L12 Ti3Al (Pm-3m, #221) by PBEsol => density of states within about 0.4 eV of the Fermi energy 1.113 states/eV per atom, polycrystalline shear modulus in the Voigt-Reuss-Hill approximation 71.41 GPa, Young's modulus (Voigt–Reuss–Hill average) 178.8 GPa, largest normal-mode wavenumber at the simulation cell's Brillouin-zone center 302.6 1/cm, mixing energy relative to Al and Ti in the Fm-3m structure -312.9 meV per atom, VRH Poisson's ratio 0.252 [measured: Ti3Al (P63/mmc): shear modulus = 59 GPa, Poisson's ratio = 0.31 (polycrystal, 298 K); Ti3Al (α2, P63/mmc): Young's modulus = 145 GPa]
MoW2 (P-3m1, #164), with the lattice vectors of TiW2 by PBEsol => in-plane ρ_0 × λ (⊥ c) 7.425 10⁻¹⁶ Ω m², (ρλ)_c 7.285 10⁻¹⁶ Ω m²
cubic SrF2, under 20 GPa pressure by PBEsol => computed minimum direct band gap 8.048 eV
Hf3ZrNi4Sn4 (P-43m, #215) by LDA => computed bandgap 0.43 eV